Simulation summary

According to HSE, Ba3In2O5Se [P4/mmm] has a V/N of 19 Å3/atom.

According to r²SCAN, TiIr7 [Fm-3m] ((001) biaxial strain, ε = -1%) has a V/N of 14 Å3/atom.

At the MACE-MPA-0 (machine-learned potential) level, Cd4ZnO5 [I4] shows a heat of formation of -1.2 eV/atom.

At the GGA-PBEsol level, CsK2OI [P4/mmm] (remark: doubtful: the cell and its end members may not have kept one structure) shows an energy relative to the composition-weighted average of K3OI and Cs3OI in their Pm-3m forms of 18.32 meV/atom.

According to LDA, CdP2 [Pna21] has a calculated electronic band gap of 1.3 eV. Measurements on CdP2 (P43212) find a band gap of 2.02 eV (single crystal, 293 K).

At the PET-OMat-S (machine-learned potential) level, Cu3ScS4 [Cmmm] shows a V/N of 16 Å3/atom.

According to HSE, BAsO4 [F-43m] (same cell size and shape as BNbO4) has a calculated lowest direct bandgap of 3.506 eV.

According to GGA-PBEsol, MgSnF6 [Fm-3m] has a V/N of 15 Å3/atom.

According to evGW0@r2SCAN, YScIn2N4 [Pmm2] (-2% uniaxial strain along [001]) has a calculated lowest direct bandgap of 2.680 eV.

At the MS1 level, CdZnSn [P6_3mc] shows a DOS within ~0.2 eV of EF of 0.367 states/eV per atom.

According to r²SCAN, ordered SrSi1.5Ge0.5O5 [P-1] has a heat of formation of -2.9 eV/atom.

At the HISS level, CaSrAu4 [C2/m] shows a calculated electronic band gap of 0.0 eV.

According to GGA-PBEsol, ordered Ge0.1Sn0.9 [R3m] ((0001) biaxial strain, ε = -1.5%) has a DOS within ~0.2 eV of EF of 0.086 states/eV per atom, a strain energy of 4.544 meV/atom and a mean in-plane stress σ∥ (positive = tensile) of -1.440 GPa.

At the rVV10 level, PtTa2S4Se2 [C2/m] shows a lowest zone-center optical phonon frequency (negative if imaginary) of 53.93 cm-1.

At the GGA-PBEsol level, Ta5Zn [P-62m] shows a DOS within ~0.2 eV of EF of 1.325 states/eV per atom, a direction-averaged Drude plasma frequency of 4.057 eV, an ab-plane unscreened plasma frequency of 4.170 eV, a Drude plasma frequency for light polarized along c of 3.821 eV, a directionally averaged resistivity–mean free path product of 8.452 10⁻¹⁶ Ω m² and a basal-plane ρλ of 8.433 10⁻¹⁶ Ω m².

According to r²SCAN, BaSeWO6 [P3] has a me* of 1.24 m0.

At the GGA-PBEsol level, In4P2BiSb [P3m1] shows an elastic tensor component C44 of 16.40 GPa, a Poisson's ratio (Voigt–Reuss–Hill average) of 0.308, an aggregate compressional wave velocity VP of 3.643 km/s, a polycrystalline transverse sound velocity of 1.918 km/s and a ΘD (elastic) of 204.4 K.

According to HSE, MgTiGa2 [P4/mmm] has a V/N of 16 Å3/atom.

According to HSE06+D3(BJ), ordered ScSi0.5Ge0.5Se3 [R3] ((0001) biaxial strain, ε = -1.5%) has a V/N of 23 Å3/atom.

According to r²SCAN, ordered Mg0.5Cd0.25Hg0.25Se [Pm] ((100) in-plane biaxial strain of +1.5%, no out-of-plane cell relaxation) has a strain energy of 2.967 meV/atom and a mean in-plane stress σ∥ (positive = tensile) of 1.065 GPa.

According to HSE06+D3(BJ), O1-NiO2 [P-3m1] has a lowest zone-center optical phonon frequency (negative if imaginary) of 584.0 cm-1.

According to GGA-PBEsol, AgCu2SbTe4 [I-42m] has a lowest zone-center optical phonon frequency (negative if imaginary) of 38.90 cm-1.

According to SevenNet-l3i5+D3(BJ) (machine-learned potential), ordered Rb0.6Na0.4I [Immm] has a B0 of 15 GPa.

According to PET-OMat-S (machine-learned potential), Al5N2PAs2 [R3m] has an elastic tensor component C44 of 34.23 GPa, a Poisson's ratio (Voigt–Reuss–Hill average) of 0.317, a calculated Vickers hardness (empirical relation) of 5.604 GPa, an aggregate compressional wave velocity VP of 6.475 km/s, a polycrystalline transverse sound velocity of 3.354 km/s and a ΘD (elastic) of 432.2 K.

According to HSE, Ca2PdZn2 [Immm] has a V/N of 23 Å3/atom.

According to GGA-PBEsol, CaMgZn2Cd [I-4m2] has a lowest zone-center optical phonon frequency (negative if imaginary) of 94.23 cm-1.

At the rVV10 level, PdPtSn2S8 [P-1] (remark: doubtful: it relaxed to a cell whose proportions differ from the given one's by over 8%) shows a direction-averaged hole mass mh (harmonic mean) of 0.484 m0, a Hill-averaged shear modulus GH of 24.70 GPa, a Young's modulus (Voigt–Reuss–Hill average) of 62.85 GPa, a maximum zone-centre phonon frequency ω_max of the modelled cell of 316.5 cm-1, an energy relative to the composition-weighted average of PdSnS4 and PtSnS4 in their C2/m forms of -0.045 meV/atom and a Poisson's ratio (Voigt–Reuss–Hill average) of 0.272.

According to HSE, Tl2CdPbBr6 [R3] (on the lattice of Tl2SrPbBr6) has a calculated lowest direct bandgap of 3.392 eV.

At the HSE12 level, YAgSe2 [C2/m] shows a calculated electronic band gap of 3.0 eV.

At the r2SCAN+rVV10 level, Ti6FeRuRh4 [I4/mmm] shows a heat of formation of -0.7 eV/atom.

At the r²SCAN level, Ca6Se3TeS2 [C2/m] shows a V/N of 26 Å3/atom.

According to PET-OMAD-S (machine-learned potential), ordered In0.5Ga0.5N [P3m1] (at p = 6 GPa) has a V/N of 13 Å3/atom.